{"compound": "ordered Sc₀.₆In₀.₄N", "space_group": "R3̄m, no. 166", "system": "under biaxial strain of -0.8% in the (0001) plane", "method": "PBEsol", "lattice parameter a [Å]": 3.196, "cell length c [Å]": 39.34, "mass density [g/cm3]": 6.220, "mean NN distance [Å]": 2.253, "d_min(In–first shell) [Å]": 2.297, "longest In bond length in the first coordination shell [Å]": 2.300}
{"compound": "Li₄SbVO₆", "space_group": "C2/c, no. 15", "method": "PBE+U", "highest spin moment of any atom [Bohr magnetons]": 1.880}
{"compound": "TaVCSi", "space_group": "R3m, no. 160", "method": "PET-OMat-S (machine-learned potential)", "cell volume per atom [Å3/atom]": 12.9}
{"compound": "WMoO6", "space_group": "P4/mmm", "system": "at 7.5 GPa", "method": "r²SCAN+rVV10", "calculated Eg [eV]": 0.21}
{"compound": "ZrMnAuIn", "space_group": "P4mm, no. 99", "system": "under biaxial strain of +2% in the (110) plane", "method": "PBE", "electronic DOS in a window of about ±0.2 eV centered on the Fermi energy [states/eV per atom]": 0.789, "mean Fermi velocity ⟨vF⟩ [10⁵ m/s]": 3.352, "degree of spin polarisation around EF [%]": -47.91, "highest spin moment of any atom [Bohr magnetons]": 3.267, "⟨σ∥⟩ (tension positive) [GPa]": 2.996}
{"compound": "RbPbBr₃ (rubidium lead bromide)", "space_group": "Pm3̄m, no. 221", "system": "at the lattice parameters of RbCdBr₃", "method": "PBEsol", "mean NN distance [Å]": 2.951, "average of the 6 shortest interatomic distances from the Pb site [Å]": 2.725}
{"compound": "SiGe", "space_group": "P63mc", "system": "-4.5% biaxial strain in the (11-20) plane, other dimensions held", "method": "GFN1-xTB (tight binding)", "E_strain [meV per atom]": 60.18, "⟨σ∥⟩ (tension positive) [GPa]": -10.13}
{"compound": "InAl₅P₂As₄", "space_group": "Pmm2, no. 25", "system": "under biaxial strain of +2.4% in the (010) plane", "method": "GW (G0W0@PBE)", "calculated direct band gap [eV]": 1.895}
{"compound": "In6P3As2Sb", "space_group": "P1", "method": "PBEsol+D3", "cell volume per atom [Å3/atom]": 27.6}
{"compound": "cubic spinel cadmium chromite", "system": "antiferromagnetic order between adjacent (001) planes", "method": "PBE+U", "highest spin moment of any atom [Bohr magnetons]": 2.682}
{"compound": "CaCd2ZnO4", "space_group": "P3m1", "method": "PBE", "orientationally averaged effective hole mass (harmonic average) [m_0]": 0.878}
{"compound": "ordered Mg₀.₅Zn₀.₅O", "space_group": "Pmn2₁, no. 31", "expt.": "Mg0.5Zn0.5O (alloy, P63mc): band gap 4.5 eV (film)", "method": "GLLB-SC", "calculated Eg [eV]": 4.00}
{"compound": "Y₂O₃ (yttria)", "space_group": "C2/m, no. 12", "system": "at the lattice parameters of La₂O₃", "method": "PBEsol", "mean NN distance [Å]": 2.395, "average of the 7 shortest interatomic distances from the Y site [Å]": 2.506}
{"compound": "rock-salt NbC", "space_group": "Fm-3m", "expt.": "band gap 0 eV (a metal, no gap)", "method": "rSCAN", "calculated Eg [eV]": 0.00}
{"compound": "CoNiAl", "space_group": "P3m1, no. 156", "system": "under biaxial strain of -2.25% in the (101̄0) plane", "method": "PBEsol", "remark": "doubtful", "E_strain [meV per atom]": 11.20}
{"compound": "ZrTaN₂", "space_group": "P3̄m1, no. 164", "method": "PBEsol", "elastic constant C13 [GPa]": 160.7, "elastic constant C33 [GPa]": 658.8, "elastic constant C44 [GPa]": 194.2, "ħω_p (directional average) [eV]": 5.363, "intraband plasma energy for polarisation parallel to the basal plane [eV]": 5.907, "Drude plasma frequency for light polarized along c [eV]": 4.064}